At the SevenNet-0 (machine-learned potential) level, tetragonal perovskite HfSrO3 shows a ΔEf of -3.4 eV atom⁻¹. In the lab, HfSrO3 (Pnma) shows a formation enthalpy of -1784 kJ/mol (298 K, Kubaschewski's thermochemical tables). According to PBE, K4HgP2 (space group R-3m) has a calculated largest energy gap near the Fermi level of 0.937 eV and a calculated HOMO-LUMO gap of 0.937 eV. At the LDA level, CuRhCs4C4(11-20) (space group #164) (8.4 Å film) (remark: doubtful: it includes the strain energy of another functional's geometry) shows a surface energy γ of 0.4 J/m2. According to r2SCAN, a Sn atom occupying a Ti lattice site (Sn_Ti) in TiCoO3 (space group #148) (1 in 8) has a calculated HOMO-LUMO gap of 1.068 eV. According to vdW-DF2, the neutral B interstitial (B_i) in HfTi2CN2 (space group #156) (24-atom cell, from the pure elements) (remark: doubtful: it includes the strain energy of another functional's geometry) has an energy of formation of 4.3 eV. According to r2SCAN, NiPtV(110) (space group #47) (4.3 Å film) has an E_vac − EF of 4.9 eV. At the LDA level, an atomically thin sheet of Hf2S3Se (space group #8) (2 layers) shows a calculated direct gap Eg,dir of 0.674 eV. At the PBE level, K4Cl3Br (space group R-3m) (under +1% of biaxial strain in the (0001) plane ({111} on the underlying cubic axes)) shows a calculated largest energy gap near the Fermi level of 4.701 eV and a calculated HOMO-LUMO gap of 4.701 eV. At the PBEsol level, CaMgSi (space group Pnma) shows a length of lattice vector a of 7.392 Å, a b-axis length of 4.401 Å, a c-axis length of 8.236 Å, a theoretical density of 2.292 g/cc, an average nearest-neighbor distance of 2.838 Å and a shortest interatomic distance of 2.723 Å. When CaMgSi (Pnma) is measured, a = 7.475, b = 4.427, c = 8.315 Å (296 K, diffraction, on the paper's own axes). According to PBEsol, a C atom occupying a N lattice site (C_N) in YN (space group #194) (1 in 24) (remark: doubtful: the moment doesn't fit the electron count, so bands are partly filled on this k-mesh) has a net magnetic moment of the simulation cell (spin only) of 0.750 μB and a largest local spin magnetic moment μ_spin of 0.377 μB. According to LDA, a Pb atom occupying a Bi lattice site (Pb_Bi) (site 1 of 3) in tsumoite (BiTe) (1 in 18) has a calculated HOMO-LUMO gap of 0.000 eV. According to MACE-MPA-0 (machine-learned potential), a neutral vacant Bi site (Va_Bi) (site 2 of 3) in Bi2Pt (space group #157) (27-atom cell, Pt-rich) has an energy of formation of 0.9 eV. According to PBEsol, In4PAs2Sb (space group #6) has a theoretical density of 5.443 g/cc, an average nearest-neighbor distance of 2.621 Å, a length of lattice vector a of 7.529 Å, a b-axis length of 4.343 Å, a c-axis length of 7.539 Å and a conventional unit-cell parameter β of 109.5 °. At the SevenNet-0 (machine-learned potential) level, a Ni atom occupying a Pd lattice site (Ni_Pd) in Pb2Pd (space group #140) (1 in 8) shows a ΔE_sub of 0.9 eV. According to HSE06@PBE, the (010) surface of GaAl2P2As (space group Imm2) (7.8 Å film) has a calculated direct gap Eg,dir of 2.455 eV. According to PBEsol, Sb substituting for Se (site 3 of 5) in Hf4ZrSe10 (space group P-3m1) (10% Sb) has a calculated HOMO-LUMO gap of 0.000 eV. At the PBEsol level, Fe2Li2PAs (space group #35) (under +1% of biaxial strain in the (110) plane) shows a DOS within ~0.4 eV of EF of 0.539 states/eV per atom. At the LDA level, an atomically thin sheet of Nb3S3Te2Se (remark: doubtful) shows an E_vac − EF of 5.3 eV. According to PBE, Pt3Zn3Ge2 (space group Pm) has a DOS within ~0.4 eV of EF of 0.322 states/eV per atom. At the PBE level, a (001) film of Li2AgSn2 (about 10 Å thick (on the ordered crystal's own axes), with Cd for the outermost Li) (remark: doubtful) shows a DOS within ~0.2 eV of EF of 0.532 states/eV per atom. According to r2SCAN, B1 BaSe(110) (18.9 Å film) has a calculated direct gap Eg,dir of 2.054 eV. When bulk BaSe (NaCl structure, Fm-3m) is measured, the smallest direct gap is 3.66 eV (2 K, at X). At the r2SCAN level, Sn2Ni3Sb2(001) (space group #12) (5.0 Å film) (remark: doubtful: it includes the strain energy of another functional's geometry) shows a surface energy γ of 0.4 J/m2. At the PBE level, NiPd(10-10) (space group #166) (6.2 Å film) shows a surface energy γ of 1.6 J/m2. At the revPBE level, Zr4Ba2CaSrO12 (space group #139) shows a calculated E_gap of 3.3 eV.